According to DFT-PBEsol, ordered LuGa0.5Al0.5O3 (space group Cm) has a volume of 11.5 Å³ per atom.

According to DFT-PBEsol, In2PBi (space group R3m) (-2.4% [11-20] uniaxial strain) has a volume of 31.0 Å³ per atom.

According to DFT-PBE, FeLiPO4 (space group R-3) (+1.5% biaxial strain parallel to (0001)) (remark: not the ground state) has a volume of 12.0 Å³ per atom. As measured, unstrained FeLiPO4 (Pnma) has a volume of 10.40 Å³/atom (293 K, diffraction).

According to MACE-MPA-0 (machine-learned potential), Ag3Li3PAs (space group P3m1) (under an applied pressure of 10 GPa) has a volume of 14.9 Å³ per atom.

According to PET-OMAD-S (machine-learned potential), TaP (space group I41md) has a volume of 15.5 Å³ per atom.

At the EAM (force field) level, PdPt4 (space group R-3m) (+1.6% biaxial strain parallel to (0001)) shows a volume of 15.1 Å³ per atom.

According to DFT (LDA), Pb2SnS3 (space group I4/mmm) (-0.75% [001] uniaxial strain) has a volume of 23.9 Å³ per atom.

According to MACE-MPA-0 (machine-learned potential), Nb2CN (space group Pmmm) (+2.25% [010] uniaxial strain) has a volume of 11.3 Å³ per atom.